First-principles data

* ReV₃S₈, two-dimensional crystal: rev-vdW-DF2 calculated band gap 0.22 eV
* ordered In₀.₅Al₀.₅As (11-20) surface [#156], 8.3 Å thick: HSEsol calculated band gap 2.11 eV
* Hf3SiO8 [Immm]: rev-vdW-DF2 calculated band gap 2.75 eV
* rhombohedral bismuth selenide [#166], two-dimensional crystal, N = 3 layers: PBE+D3(BJ) calculated band gap 0.39 eV [lab value: Bi2Se3 (tetradymite-type layered, R-3m): optical gap = 0.58 eV (few layers, film, 4 layers, optical absorption)]
* β-NaFeO2-type zinc germanium nitride (100) surface, 8.2 Å thick: HSE06@PBE calculated band gap 2.26 eV [lab value: bulk ZnGeN2 (orthorhombic, Pna21): band gap = 3.3 eV (direct)]
* zinc-blende cadmium telluride (110) surface, 11.7 Å thick: HSE06 hybrid DFT calculated band gap 2.01 eV [lab value: bulk CdTe (F-43m): band gap = 1.44 eV]
* Fe, (001) film, about 7 Å thick, with Co for the outermost Fe: WC calculated band gap 0.00 eV
* ferrous chloride (100) surface [#136], 14.9 Å thick: PW91 (remark: not the ground state) calculated band gap 0.00 eV